Computed values

half-Heusler LiInSn [F-43m, cubic] was studied in DFT (PBEsol), where its calculated bandgap equals 0.00 eV.

Within MACE-MPA-0 (machine-learned potential), Hf2TiVO8 [P-42m, tetragonal] is found to have a min. optical phonon freq. at Γ (imag. as negative) of -47.58 cm^-1.

CdBeSSe [Cm] was studied in DFT (PBE), where its formation energy equals -0.69 eV per atom.

LuScTa2O8 [Cm, monoclinic] was studied in DFT (PBE), where its me* equals 1.02 m0.

ordered Hf0.5Ti0.5N [P4/mmm, tetragonal] (+1.2% shear strain between [100] and [001]) was studied in r2SCAN meta-GGA, where its ⟨dNN⟩ equals 2.198 Å, its shortest Hf–X distance (X in the first shell) equals 2.198 Å and its longest Hf bond length in the first coordination shell equals 2.200 Å.

Within DFT (PBEsol), Bi4AsO4Br [C2/m, monoclinic] (at 2 GPa) is found to have an atomic volume of 19.0 Å³/atom.

Within DFT (PBEsol), MoN [P63/mmc, hexagonal] (+0.8% biaxial strain in the (0001) plane) is found to have a relative change in the (0001) interplanar spacing of -0.445 %.

HfTi2VO8 [Imm2, orthorhombic] was studied in MACE-MPA-0 (machine-learned potential), where its min. optical phonon freq. at Γ (imag. as negative) equals -98.52 cm^-1.

Experiment gives unstrained YCo5 (P6/mmm) a saturation moment per atom of 1.35 μB. CaCu5-type YCo5 (-1% biaxial strain in the (0001) plane) was studied in vdW-DF-C09, where its magnetic moment per atom equals 1.08 Bohr magnetons per atom.

Experimentally, unstrained CdS (F-43m) has a volume of 24.81 Å³/atom (diffraction). Within Stillinger-Weber (force field), zinc-blende CdS (-0.75% biaxial strain in the (111) plane) is found to have an atomic volume of 24.6 Å³/atom.

Within optB88-vdW, WPt3Te8 [Imm2, orthorhombic] is found to have an electronic DOS in a window of about ±0.4 eV centered on the Fermi energy of 0.667 states/eV per atom.

Within DFT (PBEsol), Pd2Ni2GeSi3 [Pm, monoclinic] is found to have a formation energy of -0.54 eV per atom.

Experiment gives unstrained ZnTe (F-43m) a volume of 28.08 Å³/atom (diffraction). ZnTe [F-43m] (+1.6% uniaxial strain along [001]) was studied in PET-OMAD-S (machine-learned potential), where its atomic volume equals 28.1 Å³/atom.

Within DFT (PBE), Sr2ZrNbO6 [P4/mmm, tetragonal] is found to have an atomic volume of 14.0 Å³/atom.

Within r2SCAN+rVV10, Ta3Si5 [P4/mmm, tetragonal] (at 10 GPa) is found to have an electronic DOS in a window of about ±0.2 eV centered on the Fermi energy of 0.708 states/eV per atom.

CuGaAsCl [I212121, orthorhombic] (-2.4% biaxial strain in the (100) plane) was studied in HSE06 hybrid DFT, where its calculated bandgap equals 1.33 eV.

Within DFT (PBE), ordered Hf0.5Zr0.5O2 [R-3m, rhombohedral] is found to have a formation energy of -3.46 eV per atom.

Within PET-MAD-S 1.6+D3(BJ) (machine-learned potential), MgGaAlSe4 [I-4, tetragonal] (at 2 GPa) is found to have an atomic volume of 23.9 Å³/atom.

MnGeS2 [C2/m, monoclinic] was studied in HSE06 hybrid DFT, where its largest single-site spin moment (m_max) equals 4.456 μ_B.

ordered W0.5Mo0.5 [P4/mmm, tetragonal] (on the lattice of WRu) was studied in PET-MAD-S 1.6 (machine-learned potential) (remark: without LO-TO splitting), where its ω_max(Γ) equals 256 cm^-1.

MnNbAs2 [P-3m1] (-1% biaxial strain in the (0001) plane) was studied in MACE-MPA-0 (machine-learned potential), where its elastic strain energy equals 0.767 meV/atom and its ⟨σ∥⟩ (tension positive) equals -0.750 GPa.

Hf3ZrO8 [Pmm2] was studied in PET-OMat-S (machine-learned potential), where its atomic volume equals 11.3 Å³/atom.

YNi2Si2 [I4/mmm, tetragonal] (+1% uniaxial strain along [001]) was studied in r2SCAN meta-GGA, where its electronic DOS in a window of about ±0.2 eV centered on the Fermi energy equals 0.601 states/eV per atom.

Within DFT (PBEsol), CsAgO [I4/mmm, tetragonal] (started as I4/mmm) is found to have a static dielectric constant ε0 of 7.6.